DFT results

When CsPbCl3 (R3m) (+1% biaxial strain in the (0001) plane) is calculated with DFT-r2SCAN, the computed smallest valence-to-conduction band gap at the same k-point is 2.288 eV.
We ran GW (G0W0@PBE) on cubic BP and found that its computed smallest valence-to-conduction band gap at the same k-point is 4.263 eV. In experiments on BP (F-43m), the smallest direct gap is 4.25 eV (film, photo- and electroreflectance).
We ran HSE06@PBE on ClNSn (P3m1) and found that its computed smallest valence-to-conduction band gap at the same k-point is 1.919 eV.
We ran HSE06@PBE on O$_6$Pb$_2$SnZr (Amm2) ((001) plane strained biaxially by -1%) and found that its computed smallest valence-to-conduction band gap at the same k-point is 3.415 eV.
We ran PBE+D3(BJ) on MgPbS2 (Pmmn) and found that its computed smallest valence-to-conduction band gap at the same k-point is 1.509 eV.
When Hg$_2$Mg$_3$Te$_6$Zn (P3m1) is calculated with DFT-HSE06, the computed smallest valence-to-conduction band gap at the same k-point is 1.217 eV.
We ran DFT (LDA) on wurtzite Si$_{0.5}$Ge$_{0.5}$ (P6$_3$mc) and found that its computed smallest valence-to-conduction band gap at the same k-point is 0.593 eV.
When AlO$_3$Sc (R32) (2 GPa) is calculated with DFT-PBEsol, the computed smallest valence-to-conduction band gap at the same k-point is 4.495 eV.